Crystal & Space group & Case & Theory & Remark & Result & observed \\
\hline
BaNiCr3O8 & R-3m & - & r²SCAN & - & maximum spin magnetic moment on a single atom 2.310 μ_B & - \\
Hf$_{2}$WTiO$_{8}$ & Cmm2, no. 35 & uniaxial [001] strain of -2.4% & PBEsol & - & mean atomic volume 11.5 Å^3/atom & - \\
TiSiC$_{2}$ & Cm, no. 8 & - & r²SCAN & - & mean atomic volume 11.7 Å^3/atom & - \\
SrCaHf$_{2}$O$_{6}$ & Pmm2, no. 25 & - & PBEsol & doubtful & direction-averaged hole mass m$_{h}$ (harmonic mean) 1.742 m₀ & - \\
NbP & I4$_{1}$md, no. 109 & at 5 GPa & PBEsol & - & frequency of the lowest Γ-point optical mode (negative values denote imaginary frequencies) 187.5 cm^-1 & - \\
PtCu$_{4}$ & R-3m, no. 166 & ε$_{biax}$ = +1.5% in the (0001) plane & MEAM (force field) & - & strain energy 4.639 meV/atom; mean in-plane stress (negative in compression) 3.743 GPa & - \\
trigonal K$_{3}$NaSe$_{2}$O$_{8}$ & - & uniaxial [1-100] strain of -3% & PBEsol & - & average electron effective mass 0.55 m₀ & - \\
Ga2TeSe & R3m & -1% biaxial strain in the (0001) plane & PBE+D3(BJ) & - & frequency of the lowest Γ-point optical mode (negative values denote imaginary frequencies) 49.28 cm^-1 & - \\
Cs$_{3}$GaO$_{3}$ & C2/m, no. 12 & - & PBEsol & - & d$_{avg}$ (Cs site to first-shell neighbours) 3.126 Å & - \\
ZnHfO$_{3}$ & R3c, no. 161 & - & PBE & - & lattice parameter a 5.329 Å; c-axis length 14.46 Å; ρ 8.176 g/cm^3; average nearest-neighbor distance 2.018 Å; shortest Hf–X distance (X in the first shell) 2.063 Å; longest Hf–X distance (X = first-shell neighbor) 2.132 Å & - \\
2H-WSe2 & P63/mmc & +1.5% biaxial strain in the (0001) plane & PBE & - & direction-averaged hole mass m$_{h}$ (harmonic mean) 0.820 m₀ & WSe2 (2H (Bernal-stacked) bilayer, P63/mmc): hole mass = 0.38 m_e (few layers, 2 layers, scanning SET compressibility) \\
Ge$_{5}$Si$_{3}$ & R3m, no. 160 & ε$_{biax}$ = -1.5% in the (0001) plane & LDA & - & mean atomic volume 20.7 Å^3/atom & - \\